Simulation summary

| Compound | Symmetry | Case | Method | Remark | Result | experimental value |
|---|---|---|---|---|---|---|
| V6Mn2Fe9B5 | Cm, No. 8 | - | PBE | - | maximum spin magnetic moment on a single atom 2.090 Bohr magnetons | - |
| CdHgZnTe3 | Imm2, No. 44 | -1.5% (001) biaxial strain | PBEsol | doubtful: the gap is so narrow that the bands may be inverted | reciprocal of the direction-averaged inverse hole effective mass 0.068 m_0 | - |
| Cs3Cl2Br | Immm, No. 71 | - | PBEsol | - | lattice constant a 4.942 Å; unit cell dimension b 7.015 Å; length of lattice vector c 14.86 Å; theoretical density 3.543 g/cc; mean nearest-neighbour (NN) spacing 3.456 Å; shortest Br–neighbor distance in the first coordination shell 3.508 Å | - |
| Ge3Si7 | Cm, No. 8 | +2% (100) biaxial strain | GFN1-xTB (tight binding) | doubtful: the gap is so narrow that the bands may be inverted | reciprocal of the direction-averaged inverse hole effective mass 0.239 m_0 | - |
| NaPdPSe4 | I4/mcm, No. 140 | -1% (100) biaxial strain | PBEsol | - | electron band mass 0.38 m_0 | - |
| anatase-type ZrO2 | I41/amd | -1% uniaxial strain along [001] | PBEsol | - | total (electronic + ionic) dielectric constant 16 | unstrained ZrO2 (phase not stated): static permittivity = 25 |
| Ca2FeMoBi4 | P-4m2, No. 115 | at 3 GPa | PBE | - | lattice constant a 4.368 Å; length of lattice vector c 10.53 Å; theoretical density 8.827 g/cc; mean nearest-neighbour (NN) spacing 2.976 Å; shortest Mo–neighbor distance in the first coordination shell 2.793 Å; longest Mo–X distance (X = first-shell neighbor) 3.089 Å | - |
| V2H | I41/amd, No. 141 | -1% (100) biaxial strain | PBE | - | calculated E_gap 0.0 eV | unstrained VH0.5 (alloy): band gap = 0 eV (a metal, no gap) |
| Si8C7Ge | Pm, No. 6 | -1% (100) biaxial strain | PBE+D3 | - | electronic DOS in a window of about ±0.4 eV centered on the Fermi energy 0.077 states/eV per atom | - |
| ScMn6GaGe5 | P-6m2 | - | PBE | - | lattice constant a 5.109 Å; length of lattice vector c 8.157 Å | - |
| spinel MnRh2O4 | - | - | PBE0 | - | calculated E_gap 3.5 eV | - |
| K2PtSeS | Pmmm, No. 47 | -2.4% (001) biaxial strain | LDA | - | atomic volume 23 Å^3/atom | - |
| AgTaO3 | Pm-3m | +4.5% biaxial strain in the (001) plane, other dimensions held | GW (G₀W₀@PBE) | - | calculated E_gap 2.3 eV | - |
| ZrTaSiGe | Pmm2, No. 25 | - | PBEsol | - | atomic volume 17 Å^3/atom | - |
| AuAgSn2 | P3m1, No. 156 | - | r2SCAN | - | theoretical density 9.761 g/cc; mean nearest-neighbour (NN) spacing 2.820 Å; lattice constant a 4.364 Å; length of lattice vector c 16.78 Å; ⟨d⟩ from the Ag site to its 8 NNs 2.876 Å | - |
| Sn5STe4 | I4/mmm, No. 139 | in the unit cell of Ge5STe4 | PBE | - | mean nearest-neighbour (NN) spacing 2.893 Å; ⟨d⟩ from the Sn site to its 6 NNs 2.966 Å | - |
| antifluorite Li2S | Fm-3m, No. 225 | +3.6% (110) biaxial strain | LDA | - | atomic volume 15 Å^3/atom | unstrained Li2S (Fm-3m): volume = 15.62 Å³/atom (diffraction) |
| SnSi7 | P-43m, No. 215 | +0.5% (001) biaxial strain | AM05 | - | lowest optical phonon frequency at Γ (imaginary shown as negative) 93.20 cm^-1 | - |
| YInAlN3 | P21, No. 4 | +1.2% shear, axes [100] and [010] | PBE | - | electron band mass 0.39 m_0 | - |
| Bi2Ga2Al2S9 | Pbam, No. 55 | - | MACE-MPA-0 (machine-learned potential) | - | formation energy from the elements -0.6 eV/atom | - |
| MnSnCl6 | R3, No. 146 | - | LDA | - | magnetization M 0.6 Bohr magnetons per atom | - |
| B2 CoFe | - | - | PBEsol | - | lattice constant a 2.811 Å; theoretical density 8.581 g/cc; mean nearest-neighbour (NN) spacing 2.434 Å | a = 2.857 Å (CsCl type), density = 8.23 g/cm³ (wairauite, calculated from X-ray cell) |
| SnO2 | P3221, No. 154 | in the unit cell of TiO2 | PBEsol | - | mean nearest-neighbour (NN) spacing 1.954 Å; ⟨d⟩ from the Sn site to its 4 NNs 1.957 Å | - |
| face-centered cubic Sb | - | - | PBE | - | electronic DOS in a window of about ±0.2 eV centered on the Fermi energy 0.721 states/eV per atom | - |